PBEsol run on Ga2InN3 (space group R3), +1.6% uniaxial strain along [0001] finished: hole effective mass (harmonic mean over directions) = 0.258 m_e, strain energy = 2.686 meV per atom, stress along the uniaxial loading direction (positive for tension) = 4.381 GPa
PBE run on Sc2Ni2Sn (space group P4/mbm, no. 127) finished: maximum spin magnetic moment on a single atom = 0.000 Bohr magnetons
PBE run on Ba4Ni9In13 (space group P-6m2, no. 187) finished: E_f = -0.22 eV per atom
PBEsol run on Cu (space group Fm-3m) (remark: doubtful) finished: isotropic aggregate V_P = 5.237 km s⁻¹, transverse acoustic velocity v_T in polycrystalline form = 2.563 km s⁻¹, θ_D from elastic constants = 382.4 K; vs lab value: longitudinal speed of sound 4.62 km/s (ultrasonic), transverse speed of sound 2325 m/s (293 K), Debye temperature 320 K (fcc, 298 K, calorimetric)
PBE run on MgZrBi2 (space group R-3m), +0.5% uniaxial strain along [0001] finished: electronic density of states near the Fermi level (within about 0.2 eV) = 0.447 states/eV per atom, mean Fermi speed = 4.844 10⁵ m/s
r2SCAN run on IrBi3 (space group Im-3, no. 204) finished: electronic density of states near the Fermi level (within about 0.4 eV) = 0.294 states/eV per atom, Hill shear modulus = 46.81 GPa, Hill-averaged Young's modulus = 118.7 GPa, elastic stiffness coefficient c11 = 166.6 GPa, elastic stiffness coefficient c12 = 44.58 GPa, elastic stiffness coefficient c44 = 39.17 GPa
HSE06@PBE run on Cd4SSeTe2 (space group Pm, no. 6), 2 GPa finished: calculated E_gap = 1.10 eV
rev-vdW-DF2 run on SnGe3Se2Te2 (space group Pm, no. 6), (001) in-plane biaxial strain of -1% finished: volume = 26.6 Å3/atom
revPBE+D4 run on MgS2 (space group R-3m, no. 166), initial structure: R-3m (remark: doubtful) finished: low-frequency dielectric constant = 8.7
AM05 run on Ge (space group Ia-3, no. 206) finished: electronic density of states near the Fermi level (within about 0.2 eV) = 0.195 states/eV per atom
PBE run on ErZn5 (space group P6/mmm, no. 191) finished: spin polarization near the Fermi level = -72.19 %, maximum spin magnetic moment on a single atom = 2.433 Bohr magnetons
r2SCAN run on Cd2HgSeTe2 (space group I-4m2, no. 119) (remark: without LO-TO splitting) finished: ω_max(Γ) = 162 1/cm
optB86b-vdW run on K3NaTe2O6 (space group P-3), -3.6% biaxial strain in the (0001) plane, other dimensions held finished: electron band mass = 1.16 m_e
PBE run on Y2CoAl8 (space group P4/mmm, no. 123), in the unit cell of Y2CoGa8 finished: average nearest-neighbor distance = 2.765 Å, Al-site bond distance averaged over the first neighbor shell = 2.916 Å
PBE run on TiGeO4 (space group Cmmm, no. 65) finished: volume = 10.3 Å3/atom
LDA (VWN) run on WMoO4 (space group P-3m1, no. 164) finished: calculated smallest direct gap = 1.212 eV
LDA run on FeB-type MnB (space group Pnma) finished: magnetic moment per atom = 0.91 μB/atom; vs lab value: saturation moment per atom 0.96 μB
AM05 run on CoPt (space group Pm-3m, no. 221) finished: E_f = 0.13 eV per atom; vs lab value: CoPt (P4/mmm): formation enthalpy -26.8 kJ/mol (ordered)
PBE+D3(BJ) run on HfTiO4 (space group P-3m1, no. 164) finished: theoretical density = 6.224 g cm⁻³, average nearest-neighbor distance = 2.046 Å, a = 3.122 Å, c-axis lattice parameter = 9.176 Å, mean O-site bond distance (CN = 3) = 2.046 Å; vs lab value: HfTiO4 (Pbcn): density 7.21 g/cm³
MACE-MPA-0 (machine-learned potential) run on In2GaP3 (space group Cm, no. 8) finished: E_f = -0.28 eV per atom
PBEsol run on HfO2 (space group Pca21, no. 29) finished: energy relative to the fluorite phase = -48.01 meV per atom
r2SCAN run on Nb4C3Si (space group P63/mmc), -3% uniaxial strain along [0001] finished: stress along the uniaxial loading direction (positive for tension) = -8.263 GPa
MACE-MPA-0 (machine-learned potential) run on MgSn2ZnO4 (space group Pmmm) finished: E_f = -1.36 eV per atom
PBE run on ScSb5O12 (space group R-3m, no. 166) finished: electron band mass = 1.23 m_e
PBE run on FeVO4 (space group Cmmm, no. 65) finished: volume = 9.5 Å3/atom; vs lab value: FeVO4 (Cmcm): volume 11.86 Å³/atom (diffraction)
PBE run on thortveitite-type In2Ge2O7, (010) in-plane biaxial strain of +3.6% finished: electron band mass = 0.20 m_e
PBEsol run on t-ZrO2 (remark: without LO-TO splitting) finished: ω_max(Γ) = 641 1/cm; vs lab value: highest zone-centre phonon 648 cm⁻¹ (tetragonal, powder, Raman spectroscopy)
PBEsol run on Al2PAs (space group Cm, no. 8), uniaxial ε_[100] = +1%, ε_⊥ = 0 finished: average nearest-neighbor distance = 2.398 Å, shortest Al nearest-neighbour distance = 2.375 Å, longest Al–neighbour distance in the first coordination sphere = 2.467 Å
PBEsol run on MgCd2ZnS4 (space group P3m1), -2.4% uniaxial strain along [11-20] finished: strain energy = 2.519 meV per atom, stress along the uniaxial loading direction (positive for tension) = -1.399 GPa
HSE06 run on ScYAl2O6 (space group P-3m1), at 2.5 GPa finished: calculated smallest direct gap = 5.887 eV
PBE run on Ca2TiSnO6 (space group P4/mmm, no. 123) (remark: doubtful) finished: electron band mass = 0.67 m_e
HSE06@PBE run on GeSb2Se4, 2D sheet finished: calculated E_gap = 0.44 eV